vdW-DF-cx gives CaZnGeS4 (#82) an E_form of -1.1 eV atom⁻¹.
PBEsol+SOC gives W3MoC2Si2 (#156) (remark: doubtful: it includes the strain energy of another functional's geometry) an E_form of 0.0 eV atom⁻¹.
DFT-LDA predicts that Cu3Ti (Fm-3m) has an E_form of -0.1 eV atom⁻¹.
SevenNet-0 (machine-learned potential) gives FePtRhGe (F-43m) an E_form of -0.3 eV atom⁻¹.
DFT (PBEsol) gives Cu2PS4 (#121) an E_form of -0.3 eV atom⁻¹.
DFT (PBEsol) predicts that CsMg4Bi3 (#123) has an E_form of -0.4 eV atom⁻¹.
r2SCAN meta-GGA predicts that In7As2Sb5 (#160) has an E_form of -0.3 eV atom⁻¹.
optB88-vdW gives ScTiFe4 (#216) (remark: doubtful) an E_form of -0.3 eV atom⁻¹.
RPA@PBEsol gives TaOsRh2 (P4/mmm) (remark: doubtful: it includes the strain energy of another functional's geometry) an E_form of -0.4 eV atom⁻¹.
r2SCAN meta-GGA gives Ti2Pd3 (#12) an E_form of -0.6 eV atom⁻¹.
LAK predicts that Ta2Al3Co3 (#21) (remark: doubtful: it includes the strain energy of another functional's geometry) has an E_form of -0.1 eV atom⁻¹.
HSE06 hybrid DFT gives GaSb3STe5 (#160) (remark: doubtful: it includes the strain energy of another functional's geometry) an E_form of -0.1 eV atom⁻¹.
r2SCAN+D3(BJ) predicts that Cu2B2STeSe2 (#5) (remark: doubtful: it includes the strain energy of another functional's geometry) has an E_form of -0.2 eV atom⁻¹.
DFT-LDA predicts that NaBO2 (#15) (remark: doubtful: it includes the strain energy of another functional's geometry) has an E_form of -2.4 eV atom⁻¹. When NaBO2 (R-3c) is measured, the formation enthalpy is -977 kJ/mol (298 K).
mBEEF gives Ni2SnO4 (#227) (remark: not the ground state; doubtful: it includes the strain energy of another functional's geometry) an E_form of -1.4 eV atom⁻¹.
r2SCAN meta-GGA gives orthorhombic MgGeN2 an E_form of -0.7 eV atom⁻¹.
DFT-LDA gives SrInSnH (#156) (remark: doubtful: it includes the strain energy of another functional's geometry) an E_form of -0.5 eV atom⁻¹.
DFT-LDA predicts that Sr2AgSb (#166) has an E_form of -0.8 eV atom⁻¹.
HSE06 hybrid DFT predicts that NiSc (#63) has an E_form of -0.5 eV atom⁻¹. Experiment gives NiSc (Pm-3m) a formation enthalpy of -89.4 kJ/mol, or -0.4633 eV/atom (powder, direct synthesis calorimetry).
r2SCAN meta-GGA gives Sc3ZrN4 (#65) an E_form of -2.2 eV atom⁻¹.
PET-MAD-S 1.6 (machine-learned potential) gives NaAlTe2 (#115) an E_form of -0.8 eV atom⁻¹.
rMS-RPBEl gives Co2LiSn (#225) an E_form of 0.0 eV atom⁻¹.
r2SCAN+SOC gives V3Re2WP6 (#162) an E_form of -0.6 eV atom⁻¹.
DFT-LDA predicts that Ga3AlPSb3 (Pmm2) (remark: doubtful: it includes the strain energy of another functional's geometry) has an E_form of -0.2 eV atom⁻¹.
r2SCAN meta-GGA gives Ru2AuAl3 (#123) an E_form of -0.7 eV atom⁻¹.
r2SCAN meta-GGA predicts that LaCuOS (Cmme) has an E_form of -2.3 eV atom⁻¹.
N12 predicts that AuTaO3 (#167) has an E_form of -1.6 eV atom⁻¹.
SevenNet-l3i5 (machine-learned potential) predicts that Al2CN2O2 (#194) has an E_form of -1.6 eV atom⁻¹.
AM05 gives Au2ZnSiSe2Te2 (#5) an E_form of 0.0 eV atom⁻¹.
PET-OMat-S (machine-learned potential) predicts that DyCoSi (P4/nmm) has an E_form of -0.7 eV atom⁻¹.
HSE06 hybrid DFT gives CaMgSb (#139) an E_form of -0.8 eV atom⁻¹.
r2SCAN meta-GGA predicts that LaInAlGe2 (#156) has an E_form of -0.5 eV atom⁻¹.